compound & symmetry & expt. & functional & magnetization M [μ_B/atom] \\
\hline
hcp cobalt & P6$_{3}$/mmc & saturation moment per atom 1.71 μB & revTPSS & 1.61 \\
NaNiPO$_{4}$ (sodium nickel phosphate) & Pnma & - & r2SCAN & 0.00 \\